First-principles data

monoclinic Cd6S5Se in #12 by r2SCAN => lowest optical phonon frequency at Γ (imaginary shown as negative) 48.64 cm⁻¹
tetragonal TiGa2Al in #139 by PBEsol (remark: without LO-TO splitting) => ω_max(Γ) 357 cm⁻¹
rhombohedral In2Al2As3Sb in #160, +3% [1-100] uniaxial strain by PBEsol => calculated energy gap 0.00 eV
Y2SiTe in C2/m by HSE06 => average DOS within approximately ±0.4 eV of the Fermi level 0.216 states/eV per atom
PtMn in P4/mmm, +0.8% uniaxial strain along [001] by LDA (VWN) => magnetization M 0.00 μB per atom
Sn3SiGe4 in Amm2, +0.5% biaxial strain in the (100) plane by MACE-MPA-0 (machine-learned potential) (remark: without LO-TO splitting) => ω_max(Γ) 297 cm⁻¹
tetragonal MnSi2 in #123 by OFR2 => enthalpy of formation -0.31 eV/atom
Sc6ZnHg2Al3 in Cmmm by PET-OMAD-S (machine-learned potential) => polycrystalline shear modulus in the Voigt-Reuss-Hill approximation 35.98 GPa, isotropic Young's modulus in the Voigt–Reuss–Hill (VRH) scheme 93.22 GPa, maximum zone-centre vibrational frequency of the computational cell 295.7 cm⁻¹, E_mix (ref. Sc2ZnAl and Sc2HgAl, both P4/mmm) 4.146 meV per atom, Voigt-Reuss-Hill Poisson ratio ν_VRH 0.295, speed of sound (longitudinal, polycrystalline) 4.614 km s⁻¹
tetragonal Sr2CaAl3 in #123, in the unit cell of Sr2CaMg3 by r2SCAN => ⟨d_NN⟩ 3.430 Å, average distance from the Al site to the atoms in its nearest-neighbour shell 3.736 Å
monoclinic ZrTiZn10 in #12 by r2SCAN => mass density 7.287 g/cm^3, ⟨d_NN⟩ 2.646 Å, unit cell dimension a 7.964 Å, unit cell dimension b 8.130 Å, cell length c 5.920 Å, interaxial angle β in the conventional cell 109.5 °
monoclinic AgAl6 in #12, in the unit cell of CuAl6 by r2SCAN => room-temperature resistivity 4.7 μΩ·cm
BaGa2PbO6 in R-3 by r2SCAN (remark: doubtful) => hole effective mass (harmonic mean over directions) 2.048 m_e
tetragonal EuFeGe3 in #107 by r2SCAN => lowest optical phonon frequency at Γ (imaginary shown as negative) 83.90 cm⁻¹
tetragonal In3Al2P5 in #119, -1% (001) biaxial strain by PET-OMat-S (machine-learned potential) => total energy per atom referenced to zero strain 1.535 meV per atom, mean in-plane stress σ_∥ (positive = tensile) -1.031 GPa
trigonal SiGe in #156, at a pressure of 1.5 GPa by B3LYP (remark: without LO-TO splitting) => ω_max(Γ) 417 cm⁻¹ [experimental value: Si0.5Ge0.5 (diamond-type random alloy, Fd-3m): highest zone-centre phonon 490 cm⁻¹ (film, 300 K, Raman scattering)]
orthorhombic NbMoAl in #74 by HSE06 (remark: doubtful: it includes the strain energy of another functional's geometry) => enthalpy of formation -0.20 eV/atom